- W2RuFe3 [Ama2, orthorhombic], +0.5% biaxial strain parallel to (010): DFT-PBEsol magnetic moment 0.36 Bohr magnetons per atom
- YFeO3 [R3c]: PBEsol+U magnetic moment 0.00 Bohr magnetons per atom
- CuAlCr4S8 [F-43m]: DFT (r2SCAN) magnetic moment 0.86 Bohr magnetons per atom
- ZrTiCu2 [P4mm, tetragonal], +1% biaxial strain parallel to (001): DFT-PBE (remark: doubtful) magnetic moment 0.32 Bohr magnetons per atom
- Li2CoNiO4 [Imma], started as Imma (form 1): DFT-PBEsol magnetic moment 0.12 Bohr magnetons per atom
- rutile MoO2, -1% strain applied along the [110] axis: DFT (LDA) magnetic moment 0.54 Bohr magnetons per atom
- AlB2-type CrB2: DFT-PBEsol (remark: not the ground state) magnetic moment 0.16 Bohr magnetons per atom
- Heusler MnRu2Si [Fm-3m], +3% biaxial strain in the (001) plane: DFT (r2SCAN) magnetic moment 0.78 Bohr magnetons per atom
- CoNiMo2O8 [C2/m, monoclinic]: DFT (r2SCAN) magnetic moment 0.42 Bohr magnetons per atom
- CrAlF5 [Immm], on the lattice of CrGaF5: DFT-PBEsol magnetic moment 0.57 Bohr magnetons per atom
- Ca4MnV3O13 [R3m, rhombohedral]: DFT (r2SCAN) magnetic moment 0.19 Bohr magnetons per atom
- inverse Heusler Mn2CoGe, ε = +1% along [001], all other strain components zero: DFT (LDA) magnetic moment 0.75 Bohr magnetons per atom; vs experimental value: unstrained Mn2CoGe (F-43m): saturation moment per atom 0.7475 μB (polycrystal, 5 K, SQUID)
- La2FeScO6 [R-3, rhombohedral], ε = +3% along [0001], all other strain components zero: DFT-PBE (remark: doubtful: the cells may be in different spin or electronic states, so their differences needn't come from the stated change) magnetic moment 0.25 Bohr magnetons per atom
- Fe2CoPd [P4/mmm, tetragonal], under +3% shear between [100] and [001]: WC magnetic moment 1.83 Bohr magnetons per atom
- Co3NiCu4 [C2, monoclinic], +1% biaxial strain parallel to (100): PW91 magnetic moment 0.66 Bohr magnetons per atom
- TiTaO4 [Cmmm, orthorhombic]: DFT-PBEsol magnetic moment 0.10 Bohr magnetons per atom
- PbBiFeTiO6 [Imm2, orthorhombic], +3% biaxial strain parallel to (001): DFT (LDA) magnetic moment 0.50 Bohr magnetons per atom
- IrRhCo2 [P3m1]: revPBE magnetic moment 0.86 Bohr magnetons per atom
- FeCoPtRh [Pmmm, orthorhombic], same cell size and shape as FeCoPtNi: DFT-PBEsol magnetic moment 1.12 Bohr magnetons per atom
- CrFeRh2 [Pmmm, orthorhombic]: DFT (r2SCAN) magnetic moment 1.33 Bohr magnetons per atom
- MnFePd3Ni3 [P4mm, tetragonal]: rSCAN magnetic moment 1.27 Bohr magnetons per atom
- GeCrTe3, atomically thin sheet, in-plane strain: +0.8%, biaxial: rSCAN magnetic moment 0.60 Bohr magnetons per atom
- Sr2TiRuO6 [I4/m, tetragonal], +2.4% biaxial strain in (001), no Poisson relaxation: rev-vdW-DF2 magnetic moment 0.20 Bohr magnetons per atom
- Fe3Co2Ni [P4/mmm, tetragonal], under +3.6% shear between [100] and [001]: DFT-PBEsol magnetic moment 2.04 Bohr magnetons per atom
- MoRu2IrO8 [Pmmm, orthorhombic]: DFT-PBEsol magnetic moment 0.07 Bohr magnetons per atom
- CsCl-type NiGa, same cell size and shape as NiAl: DFT (r2SCAN) magnetic moment 0.00 Bohr magnetons per atom
- MnSbSe2I [C2/m, monoclinic], FM: DFT-PBEsol magnetic moment 1.00 Bohr magnetons per atom
- Lu4CoNi2 [P-3, trigonal]: DFT-PBE magnetic moment 0.00 Bohr magnetons per atom
- Sr2RuSnO6 [C2/m, monoclinic], under +1.5% shear between [010] and [001]: DFT-PBEsol magnetic moment 0.20 Bohr magnetons per atom
- Li3Fe2SnO6 [P-1]: PBE+U magnetic moment 0.00 Bohr magnetons per atom
- VFe10Pd12C6 [F-43m, cubic]: DFT-PBE magnetic moment 0.57 Bohr magnetons per atom
- Fe3CoNi [Fmm2, orthorhombic], -3.6% biaxial strain parallel to (100): DFT-PBE magnetic moment 1.99 Bohr magnetons per atom